Compound	Symmetry	System	Method	Remark	VBM depth below vacuum [eV]	experiment
Sr₅Ta₄O₁₅(0001)	#165	Sr termination above 3 O, from the bulk band edges	r2SCAN	-	5.48	-
La₃NbO₇(0 0 1)	#63	La₂O₃ termination above 2 O, from the bulk band edges	r2SCAN	-	4.27	-
Zn3TeSe2	Cc	(33-1) surface, ending in Zn over Zn2TeSe2, from the bulk band edges	r2SCAN+rVV10	-	5.66	-
cesium chromate(1 0 0)	#62	Cs termination above O, from the bulk band edges	r2SCAN	-	5.74	-
MgHgTe2	R3m	(01-18) surface, ending in MgHgTe2 over MgHgTe2, from the bulk band edges	HSE06	-	5.72	-
iron(III) oxide(1 2 0)	#33	O (out of Fe₂O₄) termination above half a plane of O, half a plane of Fe₂O₂, half a plane of Fe₄O₄, half a plane of Fe₂O₂, half a plane of O, Fe, Fe₂O₃ (out of Fe₂O₄) and O, from the bulk band edges	r2SCAN+U	-	7.11	Fe2O3 (hematite (alpha, corundum type), R-3c): ionisation energy = 6.6 eV (film, photoelectron spectroscopy)
Ba2HoInSe5	Cmc21	(100) surface, ending in half a plane of Ba2HoInSe5 over Ba2HoInSe5, from the bulk band edges	r2SCAN+rVV10	4f levels left out	5.03	-
C₂₂H₂₄CuN₄O₄(0 1 0)	#2	H (out of C₂H) termination above CH₂, 2 C (out of C₂H) and H, from the bulk band edges	HSE06	-	6.11	-
Sr₆CaZr(BO₃)₆(101̄1)	#148	O termination above B, from the bulk band edges	r2SCAN	-	6.83	-
MnTi₂O₄(0 0 1)	#88	2 O termination above 2 Ti, from the bulk band edges	r2SCAN+U	-	3.84	-
Mn2InCr3Se8	R-3m	(0001) surface, ending in half a plane of In over Mn, from the bulk band edges	HSE06	-	5.67	-
BaLaBi2S6	P21/c	(001) surface, ending in Bi (out of BiS) over S, S (out of BiS), Ba, S, LaS, S, Bi, S, S, Bi, S, LaS, S, Ba and BiS, from the bulk band edges	HSE06	-	4.10	-